Simulation summary

formula	symmetry	experiment	method	result
skutterudite As3Co	-	-	BEEF-vdW	elastic stiffness constant C33 223 GPa; elastic stiffness constant C44 73.8 GPa; elastic stiffness constant C66 73.8 GPa
chalcopyrite ZnSiP2	I-42d	-	optB88-vdW	volume per atom 19 Å^3/atom
TiOBr	Pmmn	-	BEEF-vdW	net magnetic moment μ 0.3 μB per atom
chalcopyrite AgGaS2	I-42d	a = 5.755, c = 10.28 Å (chalcopyrite, 298 K)	BEEF-vdW	lattice constant a 5.866 Å; lattice parameter c 10.566 Å
HLiO	P4/nmm, #129	-	rev-vdW-DF2	theoretical band gap 4.1 eV
paraelectric SbSI	Pnma	SbSI (phase not stated): formation enthalpy -25.4 kcal/mol, or -0.367 eV/atom (vapour pressure measurement)	r2SCAN meta-GGA	ΔH_f -0.4 eV atom⁻¹
B2 AlSc	Pm-3m, #221	a = 3.45 Å (CsCl type, 298 K)	r2SCAN+rVV10	lattice constant a 3.363 Å
Ca(OH)2	P-3m1	-	r2SCAN0	highest Γ-point phonon frequency including LO-TO splitting 3937 cm⁻¹
α-Ca	-	cohesive energy 1.84 eV per atom (fcc, 0 K)	r2SCAN+rVV10	binding energy per atom relative to free atoms 2.21 eV atom⁻¹
PrH2	Fm-3m	formation enthalpy -47.4 kcal/mol, or -0.685 eV/atom (298 K)	DFT (PBEsol)	ΔH_f -0.7 eV atom⁻¹
wolframite InTaO4	P2/c	a = 4.826, b = 5.775, c = 5.155 Å (wolframite, powder XRD, on the paper's own axes)	rev-vdW-DF2	lattice constant a 4.856 Å; unit-cell parameter b 5.836 Å; lattice parameter c 5.193 Å; beta 91.27 deg
half-Heusler CoSbZr	-	-	vdW-DF-cx	theoretical minimum vertical gap between the valence and conduction bands 1.77 eV